Calculated properties

In experiments on KI (Fm-3m), the electronic permittivity is 2.62 (square of refractive index).
Task: estimate the r2SCAN result for potassium iodide [Fm-3m, No. 225].
Answer: electronic part of the relative permittivity (εel) 2.73

Task: estimate the PBEsol+U result for orthoferrite YFeO3 (remark: on the crystal relaxed again in that).
Answer: electronic part of the relative permittivity (εel) 6.18

In experiments on GaN (P63mc), the electronic permittivity is 5.35 (hexagonal, 298 K).
Q: What does r²SCANh give for hexagonal gallium nitride?
A: The electronic part of the relative permittivity (εel) is 5.17.

Task: estimate the r2SCAN result for rhombohedral KIO3 [R3m].
Answer: electronic part of the relative permittivity (εel) 3.39

In experiments on CuGaS2 (I-42d), the electronic permittivity is 6.15 (298 K).
Task: estimate the r²SCAN with independent particles and HSE06's gap result for chalcopyrite CuGaS2 [I-42d] (on the r2SCAN structure).
Answer: electronic part of the relative permittivity (εel) 6.63

Measurements on SnSe (Pnma) find an electronic permittivity of 18 (single crystal, along b, 295 K, far-infrared reflectance).
Task: estimate the PBE+D3 result for α-tin monoselenide [Pnma, No. 62].
Answer: electronic part of the relative permittivity (εel) 22.7

Task: estimate the PBEsol result for scheelite strontium tungstate [I41/a, No. 88].
Answer: electronic part of the relative permittivity (εel) 3.62

Q: What does HSE06+D3 give for thortveitite-type manganese(II) pyrophosphate (remark: D3 may have made this false)?
A: The electronic part of the relative permittivity (εel) is 2.91.

Experimentally, Sb2S3 (Pnma) has an electronic permittivity of 7.2 (orthorhombic, in the basal plane).
Task: estimate the r2SCAN result for stibnite Sb2S3 [Pnma].
Answer: electronic part of the relative permittivity (εel) 9.91

Q: What does r²SCANh give for Ba3ZnSb2O9 [P63/mmc]?
A: The electronic part of the relative permittivity (εel) is 3.77.

Measurements on KCl (Fm-3m) find an electronic permittivity of 2.13 (rock-salt, square of optical refractive index).
Q: What does r²SCAN+rVV10 with independent particles and HSE06's gap give for rock-salt KCl [Fm-3m] (on the r2SCAN+rVV10 structure)?
A: The electronic part of the relative permittivity (εel) is 2.39.

As measured, KZnF3 (Pm-3m) has an electronic permittivity of 2.34 (cubic perovskite).
Q: What does r2SCAN give for perovskite potassium zinc fluoride (on the r2SCAN+D4 structure)?
A: The electronic part of the relative permittivity (εel) is 2.27.

As measured, CaWO4 (I41/a) has an electronic permittivity of 3.75 (scheelite, along c).
Task: estimate the PBE+U result for calcium tungstate [I41/a, No. 88].
Answer: electronic part of the relative permittivity (εel) 3.73

As measured, CoO (Fm-3m) has an electronic permittivity of 5.3 (experimental column of Table I).
Task: estimate the HSE06 result for cubic cobalt(II) oxide [Fm-3m, No. 225] (on the r2SCAN+D3 structure) (remark: D3 may have made this false; on the structure from r²SCAN+D3).
Answer: electronic part of the relative permittivity (εel) 4.92

Task: estimate the revPBE result for bismuth orthosilicate [I-43d, No. 220].
Answer: electronic part of the relative permittivity (εel) 4.07

Measurements on NaClO3 (P213) find an electronic permittivity of 2.26 (square of refractive index, labelled sodium D line).
Q: What does LDA give for NaClO3 [P213]?
A: The electronic part of the relative permittivity (εel) is 2.56.